Calculated properties

According to hybrid DFT (HSE06), CdIn2GeN4 (I-42m) has a calculated minimum vertical gap between the valence and conduction bands of 1.19 eV. At the r2SCANh level, Na2NbO2(AsO4) (C2/c) shows a calculated minimum vertical gap between the valence and conduction bands of 4.78 eV, a calculated band gap including spin-orbit coupling of 4.77 eV, a mass density of 3.81 g cm⁻³ and a decomposition energy ΔE_d (compound minus competing phases) of -11 meV per atom. At the hybrid DFT (HSE06) level, CuHg2AlSe4 (I-42m) shows a calculated minimum vertical gap between the valence and conduction bands of 0.87 eV. At the hybrid DFT (HSE06) level, Re2SeS3 (P-1) shows a calculated minimum vertical gap between the valence and conduction bands of 1.69 eV. According to hybrid DFT (HSE06), HgSnS3 (P21/m) has a calculated minimum vertical gap between the valence and conduction bands of 1.23 eV. At the hybrid DFT (HSE06) level, GeTe (germanium telluride) (Pnma) shows a calculated minimum vertical gap between the valence and conduction bands of 0.84 eV. At the hybrid DFT (HSE06) level, CaFe2O4-type BaGd2O4 shows a calculated minimum vertical gap between the valence and conduction bands of 4.68 eV. According to hybrid DFT (HSE06), GeCl (R-3m) has a calculated minimum vertical gap between the valence and conduction bands of 1.09 eV. At the hybrid DFT (HSE06) level, Ag2BiO3 (Pnn2) shows a calculated minimum vertical gap between the valence and conduction bands of 1.58 eV. Experimentally, it has an optical gap of 1.25 eV (roughly, at an unstated temperature, by spectroscopic ellipsometry, on a polycrystal). At the hybrid DFT (HSE06) level, CaTe2O5 (P21/c) shows a calculated minimum vertical gap between the valence and conduction bands of 4.82 eV and a calculated band gap including spin-orbit coupling of 4.70 eV. At the hybrid DFT (HSE06) level, Co2Sn3Te3 (R-3) shows a calculated minimum vertical gap between the valence and conduction bands of 1.09 eV. According to hybrid DFT (HSE06), Mo3As2O12 (P21/c) has a calculated minimum vertical gap between the valence and conduction bands of 4.34 eV, a calculated band gap including spin-orbit coupling of 4.28 eV, a mass density of 3.94 g cm⁻³ and a decomposition energy ΔE_d (compound minus competing phases) of 57 meV per atom.